Calculated properties

bulk Janus 2H-MoSSe, I substitutional on Se, under +1.5% of biaxial strain in the (0001) plane, 25% I | PBE+D3(BJ) | cell parameter a: 3.260 Å | unit cell dimension c: 12.58 Å | mean dopant–neighbour distance over the 3 closest atoms: 2.834 Å | relative change in mean atomic volume: 2.219 %
Ag2AlGaTe4 (space group I-4, No. 82) | PET-OMAD-S (machine-learned potential) | G_VRH: 16.69 GPa | Young's modulus E in the Hill approximation: 44.73 GPa | frequency of the highest optical mode at Γ in the computed cell: 296.3 cm^-1 | energy relative to the composition-weighted average of AgGaTe2 and AgAlTe2 in their I-42d forms: 0.721 meV per atom | Hill-averaged Poisson ratio: 0.340 | vL (polycrystal): 3.479 km s⁻¹
B1 lead monoselenide | RPBE | calculated min. direct gap: 0.242 eV [experiment: smallest direct gap 0.29 eV (rocksalt, 300 K)]
Cs3La2LuS6 (space group C2/m, No. 12) | AM05 | calculated band gap Eg: 2.30 eV
MgCdSn2O6 (space group R3, No. 146) | PBE+D3 (remark: doubtful: it includes the strain energy of another functional's geometry) | formation enthalpy: -1.80 eV/atom
HfZrO4 (space group P21), (001) surface, 15.9 Å film | DFT-PBE | minimum nearest-neighbour distance: 1.934 Å
Ni2SbAs (space group P-6m2), (11-20) surface, 9.4 Å film | MACE-MPA-0 (machine-learned potential) | surface energy per unit area: 0.87 J/m2
Sc2Se2Te, neutral Te monovacancy in a sheet, 35-atom cell, from the pure elements | SevenNet-0+D3(BJ) (machine-learned potential) | defect formation energy: 1.64 eV
stishovite (silicon(IV) oxide) (space group P42/mnm, No. 136), (100) face, 16.9 Å film | DFT (LDA) | electron affinity (EA): 4.30 eV [experiment: SiO2 (amorphous): electron affinity 0.9 eV (298 K)]
Y2CdS4 (space group I41/amd, No. 141), In substitutional on Cd, 1 in 4 | MACE-MPA-0+D3(BJ) (machine-learned potential) | ΔE_sub: 0.44 eV
LaCuNCl (space group R3m, No. 160), (11-20) face, 8.0 Å film | PW91 | surface energy per unit area: 0.58 J/m2
rammelsbergite (nickel diarsenide) | revPBE | electronic density of states near the Fermi level (within about 0.4 eV): 0.381 states/eV per atom
ZrSnS2Se2 (space group Cm, No. 8), nanosheet, 1 layer | r2SCAN+rVV10 | electronic density of states near the Fermi level (within about 0.2 eV): 0.100 states/eV per atom
hexagonal close-packed palladium, (10-10) face, 14.4 Å film | DFT-PBE | mean distance to the closest neighbouring atom: 2.728 Å | separation of the film's two opposite outermost atomic planes: 12.26 Å | minimum nearest-neighbour distance: 2.715 Å
TiWO5 (space group Pmn21, No. 31) | DFT-PBEsol | θD from elastic constants: 437.1 K
Ga2PSb (space group P3m1), Sn substituting for Sb, 1 in 9 | DFT-PBEsol | ΔE_sub: 0.44 eV
In3GaSe4 (space group Cm, No. 8), Pb substitutional on Ga, under +1% of biaxial strain in the (10-10) plane, 1 in 4 | r2SCAN+rVV10 (remark: doubtful: the moment doesn't fit the electron count, so bands are partly filled on this k-mesh) | total spin magnetic moment of the cell: 0.627 Bohr magnetons | maximum local spin moment: 0.063 Bohr magnetons
theta-aluminum(III) oxide (space group C2/m, No. 12), neutral F interstitial defect, 30-atom cell | DFT-PBE | largest displacement of a host atom: 0.493 Å
aluminum orthotantalate (space group Cmc21, No. 36) | DFT-PBE | atomic volume: 12.3 A^3/atom [experiment: AlTaO4 (C2/m): volume 11.73 Å³/atom (diffraction)]
MoGe (space group P6/mmm, No. 191), (10-10) face, 10.9 Å film | DFT-PBEsol (remark: doubtful: it includes the strain energy of another functional's geometry) | surface energy per unit area: 1.96 J/m2
HfTiZr2O8 (space group P-42m, No. 111) | mBJ | calculated band gap Eg: 4.32 eV
NbW6 (space group Fmmm, No. 69) | DFT-r2SCAN | cell parameter a: 3.182 Å | unit cell dimension b: 4.504 Å | unit cell dimension c: 31.66 Å | D_calc: 17.51 g/cm3 | mean distance to the closest neighbouring atom: 2.741 Å | mean interatomic distance between niobium and its 8 nearest neighbouring atoms: 2.790 Å
TiAl3-type NbGa3, (100) face, 5.7 Å film | DFT-PBE (remark: doubtful: it includes the strain energy of another functional's geometry) | surface energy per unit area: 1.55 J/m2
BaHfCCl (space group R3m), Sr substituting for Ba, 25% Sr | rSCAN | electronic density of states near the Fermi level (within about 0.4 eV): 0.361 states/eV per atom
TiMoN (space group I41md), (110) surface, 7.4 Å film | vdW-DF-C09 | electron work function: 3.22 eV
Ti4Si3Ge (space group Fmmm, No. 69), neutral Si monovacancy (next to 4 Si and 8 Ti), 32-atom cell | AM05 | electronic density of states near the Fermi level (within about 0.4 eV): 0.732 states/eV per atom
YIn2GaN4 (space group Cm, No. 8), (010) face, 5.4 Å film | DFT-r2SCAN | surface energy per unit area: 1.37 J/m2
BaSr2Ti3O9 (space group P-3m1, No. 164), Cl substitutional on O (site 2 of 2), 1 in 18 | DFT-HSE06 (remark: doubtful) | total spin magnetic moment of the cell: 0.500 Bohr magnetons | maximum local spin moment: 0.110 Bohr magnetons
TaNbN (space group P3m1, No. 156), neutral N monovacancy, 27-atom cell | RPBE | electronic density of states near the Fermi level (within about 0.4 eV): 0.491 states/eV per atom
Mg2CdZnCu2O6 (space group Cm, No. 8) | DFT-PBE | magnetic moment: 0.17 μB/atom
HfSnSi2O8 (space group I-4m2, No. 119), neutral H interstitial defect, 36-atom cell | DFT-PBE | largest displacement of a host atom: 0.442 Å
ScCd3 (space group P63/mmc, No. 194), (0001) face, 4.9 Å film | DFT-PBE | surface energy per unit area: 0.73 J/m2